CHGNet 0.3.0 (machine-learned potential) gives triclinic CuFeV4O12 (space group P-1) ([100] axis strained uniaxially by -1%) a volume per atom of 13 Å³/atom.

HSEsol gives YScSi2O7 (space group C2) (+0.8% biaxial strain in the (100) plane) a computed bandgap energy of 6.7 eV.

DFT (PBEsol) predicts that Pt3Li (space group Pm-3m) has a volume per atom of 14 Å³/atom.

PET-OMat-S (machine-learned potential) predicts that C15 NbCo2 (-1.5% (001) biaxial strain) has a volume per atom of 12 Å³/atom. In experiments on unstrained NbCo2 (Fd-3m), the volume is 12.95 Å³/atom (diffraction).

DFT (PBE) predicts that a 2D form of BiSbSTe2 (isotropic in-plane strain of +1.5%) (remark: doubtful) has an electron affinity χ of 4.5 eV.

DFT (PBE) gives cubic tungsten(VI) sulfide (space group Pm-3m) an elastic stiffness constant C44 of 21.10 GPa, a ν (Hill average) of 0.315, a longitudinal wave velocity of the polycrystalline aggregate of 5.748 km/s, a transverse wave speed c_T in a polycrystalline solid of 2.988 km/s and a Debye temperature from elastic constants of 337.2 K.

DFT (PBEsol) gives pyrochlore Y2Mn2O7 (+1.5% biaxial (001) strain at constant perpendicular cell length) a computed bandgap energy of 1.1 eV.

DFT (PBE) predicts that tetragonal Mn2AuZn (space group P4/mmm) ([001] axis strained uniaxially by -0.75%) has a cell parameter a of 3.241 angstrom, a c-axis lattice parameter of 5.769 angstrom, a calculated density of 10.20 g/cm^3, an average nearest-neighbor distance ⟨d_NN⟩ of 2.691 angstrom, a shortest center-to-vertex distance in the Mn coordination polyhedron of 2.673 angstrom and a longest Mn–neighbour distance in the first coordination sphere of 3.241 angstrom.

SCAN predicts that orthorhombic CsAlSeTe (space group Fmmm) has a computed bandgap energy of 2.5 eV.

PBE+U gives orthorhombic EuZrF6 (space group Cmme) a heat of formation of -4.2 eV atom⁻¹.

MACE-MPA-0 (machine-learned potential) predicts that tetragonal V3PtZn8 (space group P4/mmm) (remark: not the ground state) has an elastic stiffness constant C44 of 86.61 GPa.

DFT (PBEsol) gives orthorhombic GeSi4C4Sn (space group Imm2) (+1.5% (001) biaxial strain) a cell parameter a of 3.321 angstrom, a lattice constant b of 3.322 angstrom, a c-axis lattice parameter of 24.02 angstrom, a calculated density of 4.409 g/cm^3, an average nearest-neighbor distance ⟨d_NN⟩ of 1.994 angstrom and a shortest center-to-vertex distance in the Sn coordination polyhedron of 2.144 angstrom.